Computed values

Compound & Space group & System & Functional & Remark & Result & experiment \\
\hline
chalcopyrite AgAlSe$_{2}$ & - & Sn on the Al site, 1 out of 8 & MACE-MPA-0 (machine-learned potential) & - & substitutional energy 1.68 eV & - \\
Fe$_{2}$CoNi(110) & #123 & 8.2 Å slab & AM05 & - & total magnetic moment per atom 2.00 μ_B/atom & - \\
HfTe$_{2}$(001) & #227 & 5.6 Å slab & r²SCAN & - & mean NN distance 2.768 Å; z$_{max}$ − z$_{min}$ of the slab's atomic positions 3.395 Å; shortest nearest-neighbor distance 2.767 Å & - \\
orthorhombic BaF2 & Pnma & (001) surface, 8.0 Å film & GGA-PBE & - & valence band maximum below the vacuum level 6.98 eV & - \\
In$_{3}$PSb$_{2}$(010) & #44 & 13.4 Å slab & GGA-PBEsol & - & mean NN distance 2.642 Å; z$_{max}$ − z$_{min}$ of the slab's atomic positions 11.70 Å; shortest nearest-neighbor distance 2.527 Å & - \\
Pb$_{3}$Hf$_{2}$TiO$_{9}$ & #8 & - & GGA-PBE & - & average distance between Hf and its 6 nearest neighbours 2.098 Å & - \\
Ge$_{2}$SiC & #156 & Mn on the Si site (next to 4 C), 1 out of 8 & MACE-MPA-0 (machine-learned potential) & - & substitutional energy 1.51 eV & - \\
MgCdZnTe3 & P3m1 & neutral Te vacancy (next to 4 Mg), 48-atom cell, from the pure elements & r²SCAN & - & E$_{form}$ 3.99 eV & - \\
β-tin Si & I41/amd & As substituting for Si, 1 in 32 & SevenNet-l3i5 (machine-learned potential) & - & substitutional energy 0.24 eV & - \\
PtPdTe$_{4}$ & #164 & - & GGA-PBEsol & - & a-axis lattice constant 4.040 Å; c-axis lattice parameter 10.23 Å & - \\
Sn$_{2}$SiGeSe$_{4}$S$_{4}$ & - & two-dimensional (2D) nanosheet & LDA & - & valence band maximum below the vacuum level 6.33 eV & - \\
MnZn$_{3}$ & #194 & - & GGA-PBE & - & mean atomic volume 14.1 A^3/atom & MnZn3 (Pm-3m): volume 14.38 Å³/atom (diffraction) \\
α-Rh$_{2}$O$_{3}$ & - & - & GGA-PBE & - & calculated smallest valence-to-conduction band gap at the same k-point 0.775 eV & Rh2O3 (III, Pbca): band gap 1.2 eV \\
CoSbS(001) & #198 & 5.8 Å slab & LAK & - & valence band maximum below the vacuum level 4.44 eV & - \\
ZrNbN2 & P-6m2 & (11-20) surface, 7.7 Å film & GGA-PBE & - & electronic density of states near the Fermi level (within about 0.2 eV) 0.657 states/eV per atom & - \\
InGa2Sb3 & Cm & (010) surface, 13.5 Å film & GGA-PBE & - & γ$_{surf}$ 0.42 J/m^2 & - \\
Cd$_{4}$H$_{5}$F$_{3}$ & #215 & - & r²SCAN & - & mean atomic volume 11.9 A^3/atom & - \\
Sn3CGe2 & P3m1 & (11-20) surface, 6.1 Å film & GGA-PBEsol & - & mean NN distance 2.372 Å; z$_{max}$ − z$_{min}$ of the slab's atomic positions 5.200 Å; shortest nearest-neighbor distance 1.457 Å & - \\
In$_{2}$S$_{3}$(11-20) & #148 & 6.5 Å slab & HSE & - & electron affinity χ 4.22 eV & - \\
WMoAl10 & P312 & Zn substituting for Al (site 2 of 5), 1 in 30 & SevenNet-l3i5 (machine-learned potential) & - & substitutional energy 0.52 eV & - \\
CoNiCu(010) & #44 & 3.5 Å slab & GGA-PBEsol & - & electronic density of states near the Fermi level (within about 0.2 eV) 1.288 states/eV per atom; spin polarization near the Fermi level -75.03 %; maximum spin magnetic moment on a single atom 1.789 μ_B & - \\
FePtNi$_{2}$(110) & #47 & 8.4 Å slab & LDA & doubtful: it includes the strain energy of another functional's geometry & γ$_{surf}$ 2.51 J/m^2 & - \\
LiAlH$_{4}$(110) & #215 & 8.5 Å slab & AM05 & - & valence band maximum below the vacuum level 6.39 eV & - \\
3R-MoSe2 & R3m & sheet, 3 layers & PBE+D3(BJ) & doubtful & electron affinity χ 3.95 eV & - \\
SnSSe & #156 & two-dimensional (2D) nanosheet, 3-layer stack & PBE+D3(BJ) & - & mean NN distance 2.638 Å; height difference Δz between the highest and lowest atoms 14.95 Å; average interlayer distance d 5.936 Å & - \\
wurtzite InN & P63mc & (10-10) surface, 12.2 Å film & LDA & doubtful: it includes the strain energy of another functional's geometry & γ$_{surf}$ 1.45 J/m^2 & - \\
Ta$_{2}$NbCN$_{2}$ & #38 & - & PET-OMAD-S (machine-learned potential) & - & mean atomic volume 11.5 A^3/atom & - \\
BiSi$_{15}$ & #2 & small pair separation & GFN1-xTB (tight binding) & - & E(pair) − E(isolated defects) -0.030 eV & - \\
Pb2Bi2Fe2ZrTiO12 & C2 & - & HSEsol & not the ground state & maximum spin magnetic moment on a single atom 4.134 μ_B & - \\
Al2PN & P-4m2 & - & GGA-PBEsol & doubtful & electronic density of states near the Fermi level (within about 0.4 eV) 0.097 states/eV per atom & - \\
Mg$_{2}$CdZnO$_{4}$(010) & #8 & 8.4 Å slab & HSE & - & valence band maximum below the vacuum level 6.68 eV & - \\
HfZrSe4 & P21/m & - & r²SCAN & - & shortest nearest-neighbor distance 2.664 Å & - \\